First-principles data

DFT-r2SCAN run on MgYPd(101̄0) slab [P6̄2m, No. 189], d_slab = 12.8 Å finished: average DOS within approximately ±0.2 eV of the Fermi level = 0.822 states/eV per atom
DFT-r2SCAN run on AcTlI, neutral I vacancy in a sheet, 24-atom cell finished: total magnetic moment per cell = 1 μB, largest atomic spin magnetic moment = 0.062 μB
DFT-HSE06 run on AgIn₃(112̄0) slab [P6̄m2, No. 187], d_slab = 8.1 Å finished: average DOS within approximately ±0.2 eV of the Fermi level = 0.395 states/eV per atom
DFT-r2SCAN run on ordered Mg₀.₄Zn₀.₆S(100) slab [Imm2, No. 44], d_slab = 5.8 Å finished: surface energy per unit area = 0.62 J/m²
DFT-HSE06 run on MnFeNi2 [R3m], (11-20) surface, 3.7 Å film (remark: doubtful: it includes the strain energy of another functional's geometry) finished: surface energy per unit area = 0.86 J/m²
DFT (LDA) run on HfTi3V2Si4Ge2 [Pmm2] finished: average DOS within approximately ±0.4 eV of the Fermi level = 0.694 states/eV per atom
PET-OMat-S+D3(BJ) (machine-learned potential) run on ordered Cd₀.₂₅Mg₀.₅Hg₀.₂₅S₀.₇₅Se₀.₂₅ [Amm2, No. 38] finished: compression modulus = 56 GPa
DFT-HSE06 run on Ta₃Ag₂(110) slab [I4/mmm, No. 139], d_slab = 7.1 Å finished: calculated electronic band gap = 0.00 eV
DFT-PBEsol run on TiNbMo₂(110) slab [Fm3̄m, No. 225], d_slab = 4.5 Å finished: electron work function = 4.55 eV
DFT-r2SCAN run on ordered Ga₀.₃₇₅Al₀.₆₂₅P₀.₅As₀.₅ [R3m, No. 160], neutral missing P atom (site 3 of 4), 48-atom supercell finished: average outward displacement of the defect's nearest neighbors = -0.129 angstrom, maximum change in position of a host atom = 0.564 angstrom
DFT-PBEsol run on SrRhAs [P63/mmc] finished: cell volume per atom = 22.5 Å³ per atom
DFT-r2SCAN run on Mn₃Fe₄(110) slab [C2/m, No. 12], d_slab = 3.8 Å finished: average DOS within approximately ±0.2 eV of the Fermi level = 0.990 states/eV per atom, spin polarisation near the Fermi level = -54.43 %, largest atomic spin magnetic moment = 3.492 μB
DFT-PBEsol run on CoAg₃Cu₂ [P3m1, No. 156] finished: cell volume per atom = 14.0 Å³ per atom
r2SCAN+rVV10 run on CaWO4 [I41/amd], N substituting for O, 1 in 24 (remark: doubtful: differences from other cells or methods may come from unequal k-meshes, smearings or other settings) finished: largest atomic spin magnetic moment = 0.619 μB
SevenNet-l3i5 (machine-learned potential) run on B20 CoSi, vanadium substituting for Co, substitution level 1/16 finished: substitution energy = 0.63 eV
DFT-PBEsol run on WPt₂Ni₂ [C2/m, No. 12], neutral H interstitial, 30-atom cell, chemical potentials of the pure elements finished: formation energy E_f = 0.12 eV
PET-OMat-S (machine-learned potential) run on Ir₂CoAl₃ [P4/mmm, No. 123], neutral missing Co atom, 24-atom cell, chemical potentials of the pure elements finished: formation energy E_f = 1.31 eV
GW (G0W0 from PBEsol) run on La₂MoO₆ [I4₁/acd, No. 142], Ni substituting for Mo, substitution level 1/4 finished: calculated largest gap near EF = 2.170 eV, calculated HOMO-LUMO gap = 1.559 eV [lab value: La2MoO6 (I41/acd): optical gap 3.65 eV (at an unstated temperature, by reflection spectroscopy, on a powder)]
PBEsol+DMFT run on TiTaTe [P4/nmm, No. 129] finished: largest paramagnetic-state d-shell local moment at long times = 0.115 μB, maximum equal-time d-shell moment = 1.623 μB, QP mass enhancement = 1.103
rVV10 run on ordered SnS₁.₂Se₀.₈ [C2/m, No. 12] (remark: doubtful) finished: electron effective mass m* = 0.33 m_0
DFT-r2SCAN run on TiFe₂Co₅(100) slab [I4/mmm, No. 139], d_slab = 5.8 Å (remark: doubtful) finished: average DOS within approximately ±0.2 eV of the Fermi level = 0.675 states/eV per atom, spin polarisation near the Fermi level = -30.54 %, largest atomic spin magnetic moment = 3.171 μB
DFT-HSE06 run on La6CuSe5 [C2/m], (010) surface, 12.7 Å film finished: calculated electronic band gap = 0.00 eV
DFT-PBEsol run on ZrWAg [P4/nmm, No. 129] (remark: doubtful: the cell's symmetry or starting geometry may have kept it from a lower structure) finished: average DOS within approximately ±0.4 eV of the Fermi level = 0.652 states/eV per atom
DFT-r2SCAN run on ordered Hf₃.₅Zr₀.₅CN [C2, No. 5] finished: cell volume per atom = 16.1 Å³ per atom
r2SCAN+rVV10 run on NiMoO4 [Cmcm] finished: electron effective mass m* = 2.39 m_0
HSE12 run on Ta₂Ru₃Co₃ [P4mm, No. 99], neutral Ru on the Co site (next to 4 Co, 4 Ru and 4 Ta), 32-atom supercell finished: average DOS within approximately ±0.4 eV of the Fermi level = 0.554 states/eV per atom
MS0 run on YIrBi(101̄0) slab [P6̄2m, No. 189], d_slab = 6.6 Å finished: electron work function = 3.15 eV
r2SCAN+rVV10 run on KLaFe₂O₆ [P4/mmm, No. 123], neutral missing O atom (site 2 of 3), 40-atom cell, chemical potentials of the pure elements finished: formation energy E_f = 1.80 eV
DFT-PBEsol run on Ti₇VC₄ [R3m, No. 160], Zr substituting for Ti (site 2 of 3), doped with 14.3% zirconium finished: average DOS within approximately ±0.4 eV of the Fermi level = 0.632 states/eV per atom
SevenNet-0 (machine-learned potential) run on La2PdSi3 [Fmmm], neutral La vacancy (next to 4 Pd and 8 Si), 24-atom cell, from the pure elements finished: formation energy E_f = 3.21 eV
DFT-HSE06 run on La₂Rh₃ZnGe₄ [P4̄m2, No. 115], neutral Zn on the Rh site (4-fold site), 30-atom supercell finished: average DOS within approximately ±0.4 eV of the Fermi level = 0.403 states/eV per atom
DFT-HSE06 run on corundum-type V₂O₃ [R3̄c, No. 167], In substituting for vanadium, substitution level 1/16 finished: total magnetic moment per cell = 30 μB, largest atomic spin magnetic moment = 1.694 μB